Computed values

Crystal & Space group & Case & Method & Result & measured \\
\hline
HfZr2N4 & Pnma & (101) surface & r²SCAN+rVV10 & surface formation energy 2.11 J/m² & - \\
CaCrO4 & I41/amd & - & r²SCAN+U & magnetic moment 0.00 μB per atom & - \\
SrCaMnO4 & I4mm & - & r²SCAN+U & magnetic moment 0.00 μB per atom & - \\
KBa4Bi3O & I4/mcm & - & r²SCANh & ε_∞ 7.33; frequency of the lowest-lying optic mode at the zone centre 42 1/cm; highest Γ-point phonon frequency including LO–TO splitting 320 1/cm & - \\
Ba3In4O9 & R32 & - & phonons at Γ and the response to a field (r²SCAN+rVV10) & effective polar optical phonon energy ħω_po 38 meV & - \\
DyCo12B6 & R-3m & - & DFT-r2SCAN & density 8.39 g/cm3; energy above the lowest-energy combination of other phases 23 meV per atom; DOS at E_F 0.58 per eV per atom & - \\
Cu5O2(PO4)2 & P-1 & temperature: 300 & r²SCAN+U & four-phonon scattering fraction for heat-carrying modes at 300 K from the Boltzmann transport equation with r2SCAN+U 27.0 %; thermal-conductivity-weighted median phonon mean free path Λ_50 at 300 K (Boltzmann transport, r2SCAN with Hubbard U) 3.2 nm & - \\
Mg2In3CrS8 & R-3m & - & DFT-HSE06 & calculated E_g (direct) 2.60 eV; calculated E_g (with SOC) 2.58 eV & - \\
BaZnSiO4 & P63 & - & r²SCAN+rVV10 & V/N 14.7 Å³ per atom & - \\
Ho2NiMnO6 double perovskite & - & - & r²SCAN+U & formation energy -2.91 eV atom⁻¹ & - \\
L12 Cu3Au & - & - & DFT-r2SCAN & bulk modulus B 161 GPa & bulk modulus 152 GPa \\
(H3O)2TiF6 & P41212 & (111) face & r²SCAN+rVV10 & surface formation energy 0.22 J/m² & - \\